DFT results

According to r²SCAN, Sr2PdO3 in Immm, orthorhombic (-1% uniaxial strain along [001]) has a cell length a of 3.552 Å, a cell length b of 4.011 Å, a lattice parameter c of 12.70 Å, a density of 6.053 g/cm3, an average nearest-neighbor distance of 2.162 Å and a minimum first-shell distance around O of 2.005 Å. When Sr2PdO3 (Immm) is measured, a = 3.531 Å (295 K, powder X-ray diffraction, on the paper's own axes). When unstrained Sr2PdO3 (Immm) is measured, the density is 6.06 g/cm³ (X-ray density, X-ray powder diffraction).
According to PBE, OsRuAs4 in P2/m (+1.5% uniaxial strain along [001]) has a cell length a of 5.453 Å, a cell length b of 3.028 Å, a lattice parameter c of 6.340 Å, a density of 9.374 g/cm3, an average nearest-neighbor distance of 2.489 Å and a minimum first-shell distance around As of 2.488 Å.